crystal & symmetry & case & observed & method & remark & result \\
\hline
ScGaSb2 & P3m1 & - & - & PBEsol & - & formation energy -0.21 eV/atom \\
Cd$_{3}$Hg$_{3}$Se$_{2}$Te$_{4}$ & P3m1 & - & - & PBEsol & - & formation energy -0.30 eV/atom \\
SSe$_{3}$TeZn$_{5}$ & Imm2 & - & - & PBE & - & lattice constant a 4.084 Å; lattice constant b 4.085 Å; lattice constant c 28.72 Å; density 5.013 g/cm³; mean distance to the nearest neighbour 2.477 Å; shortest distance from Se to its first shell of neighbours 2.486 Å \\
TiAlC2 & P4/mmm & - & - & PET-OMAD-S (machine-learned potential) & without LO-TO splitting & highest zone-center phonon frequency 657 cm-1 \\
WMoO4 & Cm & - & - & PBE0@PBE & - & calculated band gap 2.22 eV \\
S$_{3}$SnSr & R3m & under 4.5 GPa & - & rev-vdW-DF2 & - & change in volume -6.905 % \\
hexagonal CeYCo6B4 & P6/mmm & (0001) plane strained biaxially by +3%, remaining dimensions unchanged & - & PBEsol & doubtful & energy relative to the unstrained cell 28.56 meV/atom \\
half-Heusler BiCuMg & F$\bar{4}$3m & - & - & r2SCAN+D3(BJ) & without LO-TO splitting & highest zone-center phonon frequency 201 cm-1 \\
Na3LiS4 & P-3m1 & - & - & PET-MAD-S 1.6+D3(BJ) (machine-learned potential) & without LO-TO splitting & highest zone-center phonon frequency 440 cm-1 \\
Al$_{2}$As$_{2}$GaSb & P3m1 & - & - & HSE03 & - & calculated smallest direct gap 0.689 eV \\
Li2SiO3 & Cmc21 & - & formation enthalpy -1648.1 kJ/mol (298 K) & revPBE & doubtful: it includes the strain energy of another functional's geometry & formation energy -2.40 eV/atom \\
TiZrSi2O8 & I-4m2 & - & - & LDA & - & hole mass (harmonic mean over directions) 2.122 m_e \\
HfO$_{8}$Si$_{3}$ & P3m1 & - & - & PBEsol & - & volume 19.8 Å³/atom \\
HfTa & P4/mmm & - & - & PBEsol & - & volume 19.6 Å³/atom \\
As$_{3}$Ga$_{7}$P$_{4}$ & R3m & - & - & PET-OMAD-S (machine-learned potential) & - & volume 21.2 Å³/atom \\
Ga2Al3P2As3 & R3m & +2% uniaxial strain along [1-100] & - & PBEsol & - & calculated band gap 1.03 eV \\
F$_{4}$LiMn & I4$_{1}$/amd & - & - & PBE & not the ground state & density 3.246 g/cm³; mean distance to the nearest neighbour 1.872 Å; lattice constant a 6.299 Å; lattice constant c 7.111 Å; mean distance from the Mn site to its 4 nearest neighbours 1.862 Å \\
LiNa$_{2}$NbO$_{4}$ & P$\bar{6}$m2 & - & - & MACE-MPA-0 (machine-learned potential) & - & lowest optical phonon at the zone centre (negative if imaginary) -79.98 cm⁻¹ \\
GaInN$_{5}$Sc$_{3}$ & Cm & - & - & PET-OMat-S (machine-learned potential) & - & volume 11.5 Å³/atom \\
O$_{6}$SnSr$_{2}$Ti & I4/m & +0.75% [001] uniaxial strain & - & PBEsol & - & lattice constant a 5.572 Å; lattice constant c 8.090 Å; density 5.788 g/cm³; mean distance to the nearest neighbour 2.094 Å; shortest distance from Ti to its first shell of neighbours 1.950 Å; longest distance from Ti to its first shell of neighbours 1.974 Å \\
Ge$_{7}$Si & Pmm2 & biaxially strained by +1% in the (001) plane & - & LDA & - & energy relative to the unstrained cell 2.256 meV/atom; mean in-plane stress, positive in tension 1.672 GPa \\
CCrNbSi & R3m & biaxially strained by -2.4% in the (0001) plane & - & PBEsol & - & strain normal to the (0001) plane 2.063 % \\
CdS$_{2}$Zn & P3m1 & - & - & SCAN & - & calculated band gap 1.82 eV \\
rock-salt GeS & Fm-3m & - & GeS (Pnma): volume 20.54 Å³/atom (diffraction) & PBEsol & - & volume 19.5 Å³/atom \\